Simulation summary

Formula	Space group	Case	experiment	Method	Result
CuGeO3	#14	(001)-plane biaxial strain: +3%, cell clamped out of plane	-	GGA-PBEsol	density of states within about 0.4 eV of the Fermi level 0.469 states/eV per atom; energy relative to the unstrained cell 15.45 meV/atom; mean in-plane stress, positive in tension 8.071 GPa
perovskite LuNiO3	#62	-	ordered moment = 1.4 μB (for Ni, the larger of two Ni sites' moments, at 2 K, by neutron diffraction, on a powder)	HSE	density of states within about 0.4 eV of the Fermi level 0.076 states/eV per atom; spin polarisation near the Fermi level 100 %; largest spin moment on one atom 1.099 μB